Simulation summary

Task: estimate the PBE result for Co3NiSi8 (Cmmm, #65).
Answer: average volume per atom 13 Å3/atom

Task: estimate the HSE06 result for zircon-type scandium orthophosphate (+1.5% uniaxial deformation along [110], cell otherwise fixed).
Answer: computed energy gap 6.7 eV
Measurements on unstrained ScPO4 (I41/amd) find an optical gap of 7.0 eV (single crystal, excitonic).

Q: What does PBE give for Ca3CdF8 (Cmmm, #65) (-3% uniaxial deformation along [001], cell otherwise fixed)?
A: The strain energy is 6.218 meV/atom and the σ_uniaxial (tensile > 0) is -4.177 GPa.

Q: What does Tersoff (force field) give for carbon (C) (R-3, #148) (remark: doubtful)?
A: The Hill shear modulus is 357.5 GPa, the polycrystalline Young's modulus (Hill) is 819.2 GPa, the energy difference ΔE with respect to the P63/mmc phase is 772.0 meV/atom, the Poisson's ratio ν_H in the Hill approximation is 0.146, the estimated Vickers hardness (empirical correlation) is 53.99 GPa and the longitudinal acoustic velocity (polycrystalline average) is 15.36 km s⁻¹.
When C (cubic, Fd-3m) is measured, the shear modulus is 532.23 GPa (298 K, quasi-isotropic). When C (diamond, Fd-3m) is measured, the Poisson's ratio is 0.07 (298 K), the Knoop hardness is 8000 kgf/mm² (natural) and the longitudinal speed of sound is 18.3 km/s. When C (phase not stated) is measured, the Young's modulus is 1030 GPa (single crystal, carbon whisker, 2-10 micron, along whisker axis).

Q: What does SevenNet-l3i5 (machine-learned potential) give for CdIn2HfO6 (P-6m2, #187)?
A: The Hill shear modulus is 17.19 GPa, the polycrystalline Young's modulus (Hill) is 49.18 GPa, the elastic constant C11 is 193.0 GPa, the elastic constant C12 is 186.2 GPa, the elastic constant C13 is 75.86 GPa and the elastic constant C33 is 115.3 GPa.

Task: estimate the PBE+D3 result for BiSbSeTe2 (P21/m, #11).
Answer: average volume per atom 32 Å3/atom

Q: What does WC give for ZrV2N3 (P-3m1, #164)?
A: The computed energy gap is 0.0 eV.

Q: What does PBEsol give for FePtPdNi (Cmmm, #65) (+1.5% (001) biaxial strain)?
A: The electronic density of states near the Fermi level (within about 0.2 eV) is 0.990 states/eV per atom, the near-E_F spin polarization is -50.25 % and the largest atomic spin magnetic moment is 3.096 μ_B.